Computed values

When monoclinic ordered Ta₀.₅Nb₀.₅W (C2/c) is calculated with revTPSS, the density of states within about 0.4 eV of the Fermi level is 0.712 states/eV per atom. When lanthanum dititanate pyrochlore (+1.5% uniaxial strain along [110]) is calculated with CHGNet 0.3.0 (machine-learned potential), the volume is 13.2 Å³ per atom. As measured, unstrained La2Ti2O7 (P21) has a volume of 12.65 Å³/atom (diffraction). We ran PBE on a sheet of tungsten diselenide and found that its work function is 4.97 eV. When monoclinic CrTaTe₄ (P2/m) (-2% uniaxial strain along [010]) is calculated with rev-vdW-DF2, the volume is 26.5 Å³ per atom. We ran PBEsol on hexagonal Ti₆ZnSn (P6̄m2) (+1% biaxial strain in the (11-20) plane, other dimensions held) and found that its energy relative to the unstrained cell is 2.234 meV/atom and its mean in-plane stress, positive in tension is 2.740 GPa. We ran PBEsol on NbVO4 (I41md) (-3% uniaxial strain along [001]) and found that its mean transverse strain is 0.891 %. We ran PET-OMAD-S (machine-learned potential) on tetragonal TeSe₃ (P4/mmm) (+1.6% uniaxial strain along [001]) and found that its lowest optical phonon at the zone centre (negative if imaginary) is 60.34 cm⁻¹. We ran PBEsol on orthorhombic ordered W₀.₅Mo₁.₅N (Imm2) and found that its volume is 12.0 Å³ per atom. When tetragonal ordered W₀.₅Mo₀.₅O₃ (P4/n) is calculated with SevenNet-l3i5 (machine-learned potential), the lowest optical phonon at the zone centre (negative if imaginary) is -86.89 cm⁻¹. When rhombohedral ordered In₀.₄Al₀.₆As (R3m) is calculated with LAK, the electron effective mass is 0.10 electron masses. When trigonal ordered ZnS₀.₅Se₀.₅ (P3m1) is calculated with RPBE, the lowest optical phonon at the zone centre (negative if imaginary) is 63.89 cm⁻¹. When FeCoPtNi (Pmm2) (+0.8% uniaxial strain along [010]) is calculated with EAM (force field), the volume is 11.7 Å³ per atom. When SrGa2As2 (P21/c) (-3% biaxial strain in the (001) plane) is calculated with MACE-MPA-0 (machine-learned potential), the volume is 24.1 Å³ per atom. When trigonal LaBiAl₂O₆ (P3̄m1) is calculated with PBE, the calculated band gap is 2.27 eV. When β-yttrium disilicate (+1% uniaxial strain along [010]) is calculated with PBEsol, the volume is 13.0 Å³ per atom. When unstrained Y2Si2O7 (C2/m) is measured, the volume is 12.91 Å³/atom (100 K, diffraction). When monoclinic In₃B₄As₇ (Cm) (at 2 GPa) is calculated with rVV10, the volume is 22.2 Å³ per atom.